Calculated properties

Formula	Space group	Method	Cell volume per atom [Å³ per atom]	experiment
CuAuCdO	Pmma, No. 51	r²SCAN	16.0	-
Li₃MgNi₃RuO₈	P2, No. 3	HSE	9.1	-
anatase iridium dioxide	I4₁/amd, No. 141	r²SCAN	12.1	IrO2 (P42/mnm): volume = 10.68 Å³/atom (diffraction)
Ta2Mo2C3	R-3m	r²SCAN	11.7	-
Ni₅SbS₂	I4/mmm, No. 139	r²SCAN	14.8	-
Y₂Pd₂O₇	Fd3̄m, No. 227	r²SCAN	11.9	-
MgTa₂O₅	C2/m, No. 12	r²SCAN	13.1	-
GaSnSbSe₅	P1̄, No. 2	r2SCAN+rVV10	26.7	-
Fe₂CoNi₂Pt	P4/mmm, No. 123	r²SCAN	12.0	-
potassium monophosphide	P2₁2₁2₁, No. 19	r2SCAN+rVV10	27.2	volume = 27.59 Å³/atom (diffraction)
W₄Tc	R3̄m, No. 166	r²SCAN	15.6	-
MnSi₂Bi	P4/nmm, No. 129	r2SCAN+rVV10	18.1	-
CsNaPdTe2	Cmc21	r2SCAN+rVV10	33.9	-
Cs₂ErInBr₆	C2/c, No. 15	r2SCAN+rVV10	36.9	-
In₇Si₂	P2₁/m, No. 11	r²SCAN	25.6	-
Ga3Bi5	P2/m	r2SCAN+rVV10	29.0	-
Ag2Zn3SiAs4	P-1	r2SCAN+rVV10	20.3	-
Y2ZnGeO6	P21/c	r²SCAN	13.1	-
ferric bromide	R3̄c, No. 167	r2SCAN+U+rVV10	25.4	-
bismuth orthoborate	P6₃22, No. 182	r2SCAN+rVV10	13.0	BiBO3 (P21/c): volume = 13.07 Å³/atom (diffraction)
W2S5	R3m	r2SCAN+rVV10	20.3	-
Al₂SnAs₂	R3̄m, No. 166	r2SCAN+rVV10	23.5	-
Cu₄I₃Br	I4̄2m, No. 121	r²SCAN	26.1	-
Sc₂B	Cmcm, No. 63	r²SCAN	17.5	-